DFT results

Calculations on orthorhombic Ta₂Cr₃NbC₆ (Pmmm) (+0.75% uniaxial strain along [010]) with DFT (LDA) yield a calculated E_gap of 0.00 eV.

Calculations on HfZr3O8 (Pmm2) with HSE06@PBE yield a calculated E_gap of 6.15 eV.

Calculations on monoclinic MgPb₄S₃Se₂ (Cm) with mBJ yield a calculated E_gap of 1.33 eV.

Calculations on an isolated sheet of PbTe with hybrid DFT (HSE06) yield a calculated E_gap of 1.55 eV.

Calculations on orthorhombic Hf₂WMoSi₈ (Cmm2) (on the lattice of Ta2WMoSi8) with DFT-PBEsol yield a calculated E_gap of 0.00 eV.

With DFT (LDA), we obtain for β-SiBr₄ (at 1.5 GPa) a calculated E_gap of 3.81 eV.

Calculations on orthorhombic ScPb₂NbO₆ (Amm2) (-0.5% biaxial strain in the (001) plane) with HSEsol yield a calculated E_gap of 3.79 eV. Measurements on unstrained ScPb2NbO6 (alloy, Pm-3m) find a band gap of 3.2 eV (optical absorption edge).

With DFT (r2SCAN), we obtain for tetragonal WSiC₂ (I4̄2d) a calculated E_gap of 0.00 eV.

Calculations on trigonal W₃MoS₂Se₆ (P3m1) (+2.4% uniaxial strain along [11-20]) with HSE06@PBE yield a calculated E_gap of 1.05 eV.

With HSE06@PBE, we obtain for orthorhombic Si₂GeO₆ (C222) (+2% biaxial strain in the (100) plane, other dimensions held) a calculated E_gap of 6.24 eV.

With r2SCAN+D3(BJ), we obtain for trigonal ordered AlSe₀.₇₅S₀.₂₅ (P3m1) (on the lattice of Ga4Se3S) a calculated E_gap of 1.27 eV.

Calculations on rhombohedral Zr₇Co₆ (R3̄m) with RPBE yield a calculated E_gap of 0.00 eV.

With DFT-PBE, we obtain for Hf3SnS8 (P-3m1) a calculated E_gap of 0.87 eV.

With HSE06+D3(BJ), we obtain for trigonal InGaPAs (P3m1) (at 3 GPa) a calculated E_gap of 0.85 eV.

With DFT-PBEsol, we obtain for B19 MoIr (Pmma) (+2% uniaxial strain along [010], other dimensions held) a calculated E_gap of 0.00 eV. As measured, unstrained MoIr (Pmma) has a band gap of 0 eV (a metal, no gap).

With SCAN, we obtain for trigonal Sc₃InAl₂N₆ (P3m1) (at 6 GPa) a calculated E_gap of 0.90 eV.

With LDA+U, we obtain for AgCuF4 (P21/c) (+3.6% shear strain between [001] and [010]) a calculated E_gap of 0.00 eV.

Calculations on hexagonal TiAl₃C₃ (P6₃/mmc) with DFT-PBEsol yield a calculated E_gap of 0.00 eV.

With GW (G0W0@PBE), we obtain for GaAlN2 (P3m1) a calculated E_gap of 4.13 eV.

Calculations on trigonal TaGe₂Sb (P3m1) with DFT (LDA) yield a calculated E_gap of 0.00 eV.

Calculations on trigonal ordered Mg₀.₅Cd₀.₅Se (P3m1) with PBE0@PBE yield a calculated E_gap of 2.94 eV.

Calculations on trigonal HfSiO₄ (P3̄m1) with HSE06@PBE yield a calculated E_gap of 5.47 eV. When HfSiO4 (amorphous) is measured, the band gap is 6.0 eV.

With vdW-DF2, we obtain for monoclinic LaLuO₃ (C2/m) (+2% uniaxial strain along [100]) a calculated E_gap of 3.79 eV. As measured, unstrained LaLuO3 (perovskite, Pnma) has an optical gap of 5.6 eV.

Calculations on tetragonal Ti₂AgIn (P4mm) (+1% uniaxial strain along [100]) with DFT-PBE yield a calculated E_gap of 0.00 eV.

With hybrid DFT (HSE06), we obtain for hexagonal InGaO3 (P63/mmc) a calculated E_gap of 3.24 eV. Experiment gives InGaO3 (β-Ga2O3 type, C2/m) a band gap of 3.3 eV (approximate).

With DFT (LDA), we obtain for monoclinic Bi₂SbGaTe₆ (Cm) (+1% biaxial strain in the (100) plane) a calculated E_gap of 0.00 eV.

With AM05, we obtain for matlockite-type BaFCl (P4/nmm) (+0.5% uniaxial strain along [110]) a calculated E_gap of 5.42 eV.

With vdW-DF2, we obtain for orthorhombic Fe₅Pt₂Ni₄Ag (Pmm2) (+0.75% shear strain between [010] and [001]) a calculated E_gap of 0.00 eV.

Calculations on YScGaN3 (P3m1) (on the lattice of YScInN3) with PBE0 yield a calculated E_gap of 2.77 eV.

With hybrid DFT (HSE06), we obtain for orthorhombic KRb₃Ni₂O₄ (Amm2) (-1.2% biaxial strain in the (001) plane) a calculated E_gap of 3.78 eV.

Calculations on orthorhombic SiCO₄ (C222₁) with PBE0@PBE yield a calculated E_gap of 9.06 eV.

With HSE06+D3(BJ)-ATM, we obtain for monoclinic ordered Mg₀.₅Zn₀.₅O (Cm) (-1% biaxial strain in the (100) plane) a calculated E_gap of 3.79 eV. Measurements on Mg0.5Zn0.5O (alloy, P63mc) find a band gap of 4.5 eV (film).